Q: What does DFT (r2SCAN) give for B20 CoGe (space group P2₁3, no. 198)?
A: The average volume per atom is 12 Å^3/atom.

Q: What does DFT-PBEsol give for cubic ZrAs (space group F4̄3m, no. 216)?
A: The electronic density of states near the Fermi level (within about 0.2 eV) is 0.686 states/eV per atom, the mean Fermi velocity ⟨vF⟩ is 4.374 10⁵ m/s and the relative energy E_rel (reference: P63/mmc structure) is 820.8 meV/atom.

Task: estimate the DFT (r2SCAN) result for orthorhombic WTi₃Si₄ (space group Pmm2, no. 25) (-1.5% [001] uniaxial strain, lateral dimensions fixed).
Answer: strain-induced change in total energy 2.584 meV/atom and σ_uniaxial (tensile > 0) -3.243 GPa

Q: What does DFT-PBE give for rhombohedral AgInTe₂ (space group R3m, no. 160) (ε_biax = -2.4% in the (112̄0) plane, all other strains zero)?
A: The electronic density of states near the Fermi level (within about 0.2 eV) is 0.452 states/eV per atom and the mean Fermi velocity ⟨vF⟩ is 6.483 10⁵ m/s.

Task: estimate the DFT-PBE result for tetragonal Cs₃TiF₇ (space group P4/mbm, no. 127) (-1.2% isotropic strain within the (001) plane).
Answer: unit cell dimension a 8.560 angstrom, unit cell dimension c 6.428 angstrom, crystal density 4.087 g/cm³, average distance from each atom to its closest neighbor 2.327 angstrom, shortest Ti–neighbor distance in the first coordination shell 1.887 angstrom and largest Ti–ligand distance in the first coordination shell 1.892 angstrom
As measured, unstrained Cs3TiF7 (K3SiF7 type, P4/mbm) has a = 8.473, c = 6.313 Å.

Q: What does WC give for hexagonal Hf₅Si₃ (space group P6₃/mcm, no. 193) (in the Nb₅Si₃ lattice)?
A: The calculated band gap is 0.0 eV.

Q: What does rev-vdW-DF2 give for ZrSiCSn (space group P3m1) (on the lattice of PbSiCSn)?
A: The average distance from each atom to its closest neighbor is 2.411 angstrom and the Zr-site bond distance averaged over the first neighbor shell is 3.184 angstrom.

Task: estimate the DFT-PBE result for trigonal LiAgB₂Ge₂ (space group P3̄m1, no. 164).
Answer: ΔEf 0.3 eV per atom

Task: estimate the DFT (r2SCAN) result for tetragonal SnSi₂ (space group I4/mmm, no. 139).
Answer: calculated band gap 0.0 eV

Task: estimate the DFT-PBE result for Cr3Ge (space group Pm-3n).
Answer: average volume per atom 12 Å^3/atom

Task: estimate the MEAM (force field) result for hcp Fe (space group P6₃/mmc, no. 194) (+1% isotropic strain within the (0001) plane).
Answer: average volume per atom 12 Å^3/atom
In the lab, unstrained Fe (Im-3m) shows a volume of 11.64 Å³/atom (10 K, diffraction).

Q: What does GFN1-xTB (tight binding) give for Chevrel-phase Mo₆AgS₈ (uniaxial [11̄00] strain of +1.5%) (remark: doubtful: the cells may differ in a second way, such as a distortion that only some of them made, so their differences needn't come from the stated change)?
A: The average volume per atom is 19 Å^3/atom.